Formula; Space group; Case; Theory; Remark; Result; lab value
rock-salt LaS; -; -; PET-OMat-S (machine-learned potential); -; volume 25.4 Å³/atom; volume 24.24 Å³/atom (diffraction)
MgZnO2; P3m1; +0.8% biaxial strain in the (0001) plane; GGA-PBE; -; volume 12.4 Å³/atom; -
V2W2CN3; Pmm2; -; MACE-MPA-0 (machine-learned potential); without LO-TO splitting; highest zone-center phonon frequency 582 cm-1; -
bcc Fe; Im-3m; -; GGA-PBE; -; "density of states within about 0.2 eV of the Fermi level 0.960 states/eV per atom; mean Fermi velocity 3.958 10⁵ m/s; spin polarisation near the Fermi level 47.48 %; shear modulus (Hill average) 85.77 GPa; Young's modulus (Hill average) 224.7 GPa; elastic constant C11 281.8 GPa"; shear modulus 84 GPa (α, bcc), Young's modulus 210 GPa (welded), C11 237 GPa (bcc, 250 K)